DFT results

Calculations on Cd$_2$SnO$_4$ [Pbam, orthorhombic] with vdW-DF2 yield an a-axis length of 5.740 Å, a unit-cell edge length b of 10.331 Å and a c lattice constant of 3.303 Å. Experimentally, it has a = 5.546, b = 9.888, c = 3.193 Å (diffraction, on the paper's own axes).